Computed values

| Formula | Space group | Case | Method | Result | experiment |
|---|---|---|---|---|---|
| PbZnCa | P63/mmc | - | DFT (r2SCAN) | B0 41 GPa | - |
| CsScTi2O6 | C2/m | - | r2SCAN+rVV10 | mass density 4.13 g/cm^3; decomposition energy (negative if stable) -13 meV atom⁻¹; energy of cohesion 6.55 eV per atom | - |
| Co2Ba3O6 | I4/mmm | double counting: fixed, kelvin: 600 | PBEsol+DMFT at 600 K with a fixed double counting, paramagnetic | maximum persistent local magnetic moment along one axis in the paramagnetic state (DMFT) 2.3 μB; maximum instantaneous local moment along a single axis (DMFT) 2.53 μB | - |
| VTi4Si2B | I4/mcm | - | DFT (r2SCAN) | formation energy from the elements -0.69 eV per atom | - |
| LiV2S4 | C2/m | double counting: fixed, kelvin: 600 | PBEsol+DMFT at 600 K with a fixed double counting, paramagnetic | DMFT-calculated electronic gap of the paramagnet 0.0 eV; DMFT mass enhancement 1/Z 2.1; coefficient of the T-linear electronic heat capacity per formula unit in DMFT 43.0 mJ/(mol K²); maximum persistent local magnetic moment along one axis in the paramagnetic state (DMFT) 1.0 μB; maximum instantaneous local moment along a single axis (DMFT) 2.00 μB | - |
| LiAl3P2S2 | Pmc21 | - | DFT (r2SCAN) | mass density 2.19 g/cm^3; decomposition energy (negative if stable) 13 meV atom⁻¹; energy of cohesion 4.23 eV per atom | - |
| alpha-lithium metagallate | - | - | DFT-PBE | magnetic moment per atom 0.00 μB per atom | - |
| BiAcTe | Pnma | - | hybrid DFT (HSE06) | calculated direct band gap 1.07 eV | - |
| wurtsalt ZrZnN2 | P3m1 | - | DFT (r2SCAN) | mass density 6.23 g/cm^3; decomposition energy (negative if stable) -57 meV atom⁻¹; energy of cohesion 5.30 eV per atom | - |
| Y(CO3)(OH)·H2O | P21 | - | r2SCAN+rVV10 | formation energy from the elements -1.97 eV per atom | - |
| ordered K0.5Na0.5LuO2 | R-3m | - | DD-r2SCANH with spin-orbit coupling | energy by which the lowest direct gap exceeds the band gap with the DD-r2SCANH functional 0.00 eV | - |
| Ta3O7F | Cmmm | - | DFT (r2SCAN) | mass density 8.36 g/cm^3; decomposition energy (negative if stable) 62 meV atom⁻¹; energy of cohesion 7.16 eV per atom | - |
| YWC2 | Pnma | (101) surface | DFT (r2SCAN) | E_surf 1.90 J/m² | - |
| Ni2Au7Ga3 | Pmmm | - | DFT (r2SCAN) | average volume per atom 15.8 Å^3/atom | - |
| Tl3PbBr5 (trithallium lead pentabromide) | I4/mcm | - | DFT-PBE | average volume per atom 36.9 Å^3/atom | Tl3PbBr5 (P212121): volume 33.08 Å³/atom (diffraction) |
| LiMnPO4·3H2O | P31c | - | r2SCAN+U+rVV10 | average volume per atom 8.0 Å^3/atom | - |